DFT results

Q: What does hybrid DFT (HSE06) give for monoclinic TlAsP₂Se₆ in #4?
A: The calculated band-gap energy is 2.29 eV.

Q: What does HSE12 give for a thin (110)-oriented layer of FeP₄ (about 9 Å thick)?
A: The calculated band-gap energy is 1.93 eV.

Q: What does PBEsol0 give for orthorhombic PbSn₃Te₂Se₂ in #65?
A: The calculated band-gap energy is 0.89 eV.

In experiments on bulk Rb2CuCl2Br2 (Cmce), the optical gap is 1.88 eV (powder, called the band gap by the source).
Task: estimate the DFT-PBEsol result for the (110) face of orthorhombic Rb₂CuCl₂Br₂ in #64 (9.8 Å film) (remark: doubtful: the gap is so narrow that the bands may be crossed or inverted).
Answer: calculated band-gap energy 0.11 eV

Task: estimate the DFT (r2SCAN) result for tetragonal Al₄Zr₄Te₃Se in #107.
Answer: calculated band-gap energy 0.00 eV

Task: estimate the DFT-PBEsol result for the (101) face of tetragonal Ca₄PtAu in #123 (8.1 Å film).
Answer: calculated band-gap energy 0.00 eV

Q: What does MS1 give for the (010) surface of Mg2Zn2Se3Te in Cm (10.4 Å film)?
A: The calculated band-gap energy is 2.68 eV.

Task: estimate the hybrid DFT (HSE06) result for a thin (101̄0)-oriented layer of Sc₃Ga (about 11 Å thick, with Fe for the outermost Sc).
Answer: calculated band-gap energy 0.00 eV

When bulk Ta2AlC (211 MAX phase, P63/mmc) is measured, the band gap is 0 eV (a metal, no gap).
Q: What does hybrid DFT (HSE06) give for the (101̄0) face of Ta₂AlC MAX phase in #194 (5.3 Å film)?
A: The calculated band-gap energy is 0.00 eV.

Task: estimate the GW (G0W0@r2SCAN) result for RbSrCl2Br in P4/mbm.
Answer: calculated band-gap energy 7.24 eV

Task: estimate the hybrid DFT (HSE06) result for trigonal BaSrNiF₆ in #156.
Answer: calculated band-gap energy 6.47 eV

Task: estimate the hybrid DFT (HSE06) result for the (110) face of tetragonal ScPt₂In in #123 (17.0 Å film).
Answer: calculated band-gap energy 0.00 eV

Q: What does HSEsol give for the (001) face of cubic BaCuAs in #198 (16.5 Å film)?
A: The calculated band-gap energy is 1.34 eV.

Task: estimate the hybrid DFT (HSE06) result for the (11-20) surface of Sc6BiO12 in R-3 (9.4 Å film).
Answer: calculated band-gap energy 0.00 eV

Q: What does r2SCAN+SOC give for the (112̄0) face of hexagonal SrTiSn₃ in #194 (10.4 Å film)?
A: The calculated band-gap energy is 0.00 eV.

Q: What does DFT (r2SCAN) give for cubic Mo₆CoIr in #200?
A: The calculated band-gap energy is 0.00 eV.

As measured, WMoS2Se2 (alloy, P63/mmc) has an optical gap of 1.74 eV (nanostructure, UV-Vis absorbance).
Task: estimate the HSE12 result for WMoS2Se2 in Pmc21.
Answer: calculated band-gap energy 1.61 eV

Q: What does hybrid DFT (HSE06) give for hexagonal InYGa in #189?
A: The calculated band-gap energy is 0.00 eV.

Task: estimate the HISS result for a thin (100)-oriented layer of CaMgGa₂Al (about 11 Å thick).
Answer: calculated band-gap energy 0.00 eV

Task: estimate the GAM result for tetragonal LaAg₂Al₂ in #129.
Answer: calculated band-gap energy 0.00 eV

Task: estimate the r2SCAN+SOC result for the (112̄0) face of rhombohedral Ti₂CAs in #166 (7.9 Å film).
Answer: calculated band-gap energy 0.00 eV

Task: estimate the PBEsol+DMFT result for the (001) surface of Fe2Al in I41/amd (11.2 Å film).
Answer: calculated band-gap energy 0.00 eV

Task: estimate the HSEsol result for rhombohedral Ge₄S₂SeTe in #160.
Answer: calculated band-gap energy 0.59 eV

Q: What does WC give for trigonal Na₂CdSTe in #156?
A: The calculated band-gap energy is 1.24 eV.